DFT results

InFrTe2 (space group P63/mmc) | DFT-HSE06 (remark: without LO-TO splitting) | highest-frequency Γ mode without LO–TO splitting: 161 cm-1
PtLi2In (space group P4/mmm), on the lattice of PtAu2In | HISS | near-Fermi-level density of states (DOS, window half-width ≈ 0.2 eV): 0.288 states/eV per atom | average band velocity magnitude at E_F: 9.580 10⁵ m/s
Co3Cr (space group Pm-3m) | r2SCAN-L | ΔE_f: 0.15 eV per atom
ZrHf2S4Se2 (space group Cm) | r2SCAN+rVV10 | directionally averaged hole effective mass (harmonic mean): 0.356 m_0
ZrPtGe (space group F-43m), at 1.5 GPa | DFT-r2SCAN | theoretical band gap: 1.38 eV
PtNi2Si (space group I4/mcm) | MACE-MPA-0 (machine-learned potential) | ΔE_f: -0.48 eV per atom
ε-bismuth(III) oxide (space group Pccn) | optB86b-vdW | theoretical lowest direct bandgap: 2.307 eV [experiment: Bi2O3 (β, tetragonal, P-421c): band gap = 2.58 eV]
ZnMnV (space group I4mm) | DFT-PBEsol (remark: without LO-TO splitting) | highest-frequency Γ mode without LO–TO splitting: 317 cm-1
BiSnIn2Co (space group P3m1) | PET-OMat-S (machine-learned potential) | volume per atom: 25.5 Å3/atom
Bi4Ga4CdS (space group R3m) | DFT-r2SCAN | ΔE_f: -0.16 eV per atom
Sr4Sb2O (space group I4mm), uniaxially strained by +1% along [001] | DFT-r2SCAN (remark: without LO-TO splitting) | highest-frequency Γ mode without LO–TO splitting: 296 cm-1
In4BSb5 (space group R3m) | optB86b-vdW | theoretical band gap: 0.00 eV
In2Bi2S3O3 (space group P1) | DFT-PBEsol | bulk modulus B: 65 GPa
Ag2AlBS4 (space group I-4), -1.5% biaxial strain in the (001) plane | DFT (LDA) | theoretical band gap: 1.89 eV
PtPdCa2H8 (space group C2/m) | DFT-PBEsol | theoretical lowest direct bandgap: 1.577 eV
KLaF4 (potassium lanthanum fluoride) (space group P4/mmm) | DFT-HSE06 | theoretical lowest direct bandgap: 9.405 eV
Ag3B (space group P6322) | OFR2 | ΔE_f: 0.47 eV per atom
Au2ScLuO6 (space group P2/m) | DFT-r2SCAN | volume per atom: 13.4 Å3/atom
wolframite-type scandium niobate, uniaxially strained by +2% along [001] | MACE-MPA-0+D3(BJ) (machine-learned potential) | volume per atom: 11.9 Å3/atom
InKRb2Br4 (space group P2/m), uniaxially strained by +1% along [001] | DFT-r2SCAN | strain energy: 0.154 meV atom⁻¹ | uniaxial stress σ (positive in tension): 0.129 GPa
Au2Rb3I (space group Immm) | DFT-HSE06 | volume per atom: 47.8 Å3/atom
RbHS (rubidium hydrogen sulfide) (space group Cmcm), P = 3 GPa, initial space group Ama2 | PET-OMat-S (machine-learned potential) | H − H(Cmcm): 0.030 meV atom⁻¹
BiIn2Pt4Ti4Sb (space group I-4) | GW (G0W0 from PBE) | theoretical band gap: 0.95 eV
ZrLaSbO6 (space group P312) | DFT-PBEsol (remark: without LO-TO splitting) | highest-frequency Γ mode without LO–TO splitting: 635 cm-1
SbSBr (antimony sulfobromide) (space group C2/m) | DFT (LDA) | volume per atom: 25.2 Å3/atom [experiment: SbSBr (Pnma): volume = 26.18 Å³/atom (diffraction)]
YScZnAg (space group F-43m) | DFT-PBEsol | wavenumber of the lowest-lying optical phonon at the Brillouin zone centre (negative if imaginary): 80.84 cm-1
Pd (space group R-3m) | DFT-PBEsol | near-Fermi-level density of states (DOS, window half-width ≈ 0.2 eV): 2.305 states/eV per atom | average band velocity magnitude at E_F: 2.305 10⁵ m/s | isotropic shear modulus μ (Hill approximation): 43.47 GPa | VRH Young's modulus: 121.8 GPa | energy relative to fcc: 26.37 meV atom⁻¹ | ν_H: 0.401 [experiment: Pd (Fm-3m): shear modulus = 43 GPa (polycrystal, coarse-grained, fully dense), Poisson's ratio = 0.393 (polycrystal, 291 K, pure, cast); Pd (fcc, Fm-3m): Young's modulus = 115 GPa (293 K, static)]
Ti2S3 (titanium sesquisulfide) (space group C2/m) | DFT-r2SCAN | volume per atom: 17.5 Å3/atom
ordered AlAs0.5Sb0.5 (space group P3m1), +1% equibiaxial strain in (0001) | LDA+SOC | volume per atom: 25.9 Å3/atom
PbBaF4 (space group P4/mmm) | r2SCAN+rVV10 | theoretical lowest direct bandgap: 5.255 eV
CuF3 (copper(III) fluoride) (space group P6322), -2% equibiaxial strain in (10-10) | DFT-r2SCAN (remark: without LO-TO splitting) | highest-frequency Γ mode without LO–TO splitting: 551 cm-1
Hg2GaAl (space group C2/m) | DFT (LDA) | near-Fermi-level density of states (DOS, window half-width ≈ 0.2 eV): 0.334 states/eV per atom